DFT results

DFT (PBEsol) predicts that TaV₃CN (No. 8) (remark: doubtful: the cells may differ in a second way, such as a distortion that only some of them made, so their differences needn't come from the stated change) has a resistivity at 300 K of 22 μΩ cm.

DFT (PBEsol) predicts that NaHgI3 (C2/m) has an electron effective mass of 0.29 m_e.

hybrid DFT (HSE06) predicts that Cd₃PbSe₄ (No. 160) (with the lattice vectors of Cd₃HgSe₄) has a calculated smallest direct gap of 1.982 eV.

optB88-vdW gives PdPt₃Te₄ (No. 12) (remark: doubtful: it includes the strain energy of another functional's geometry) a formation energy of -0.2 eV/atom.

DFT (LDA) gives Mg₂GeO₄ (No. 227) a volume of 10 Å³/atom. Measurements on it find a volume of 10.01 Å³/atom (diffraction).

r2SCAN+D3(BJ) gives Zr₂PtS₄Se₂ (No. 156) a formation energy of -1.4 eV/atom.

PET-OMat-S (machine-learned potential) gives Mg2SeTe (P4/mmm) (remark: without LO-TO splitting) a highest zone-center phonon of 235 cm-1.

hybrid DFT (HSE06) predicts that Rb₂GaF₅ (No. 123) has an elastic constant C33 of 91.09 GPa, an elastic constant C44 of 10.91 GPa, a Poisson's ratio (Hill average) of 0.271, a longitudinal speed of sound in a polycrystal of 3.416 km/s, a transverse speed of sound in a polycrystal of 1.915 km/s and an elastic Debye temperature of 236.2 K.

hybrid DFT (HSE06) predicts that Cs₂ZnSnCl₆ (No. 225) has a calculated smallest direct gap of 3.509 eV.

DFT (PBEsol) gives Sc2ZnSiO6 (R3) a lowest optical phonon at the zone centre (negative if imaginary) of 72.21 cm⁻¹, a mean electronic relative permittivity of 4.339, a long-wavelength refractive index (mean over directions) of 2.083 and a birefringence (extraordinary less ordinary index) of -0.062.

MACE-MPA-0 (machine-learned potential) predicts that NiSnTe2 (R-3m) has a shear modulus (Hill average) of 26.76 GPa, a Young's modulus (Hill average) of 69.74 GPa, an elastic constant C11 of 90.45 GPa, an elastic constant C12 of 28.97 GPa, an elastic constant C13 of 53.30 GPa and an elastic constant C33 of 82.29 GPa.

MS-B86bl gives TaTi₅C₆ (No. 164) a density of states within about 0.4 eV of the Fermi level of 0.201 states/eV per atom.

hybrid DFT (HSE06) predicts that GaSiS (No. 166) (with the lattice vectors of GaGeS) has a calculated smallest direct gap of 1.434 eV.

GW (G0W0@r2SCAN) predicts that Al₃P₂Sb (No. 119) (under uniaxial strain of -1% in the [001] direction) has a calculated band gap of 1.8 eV.

DFT (r2SCAN) predicts that Pd9Al2Cd (P-3m1) has a formation energy of -0.5 eV/atom.

hybrid DFT (HSE06) predicts that SnPb4SeTe4 (C2/m) (+2% uniaxial strain along [001]) has a longest distance from Sn to its first shell of neighbours of 3.183 Å and a mean transverse strain of -0.639 %.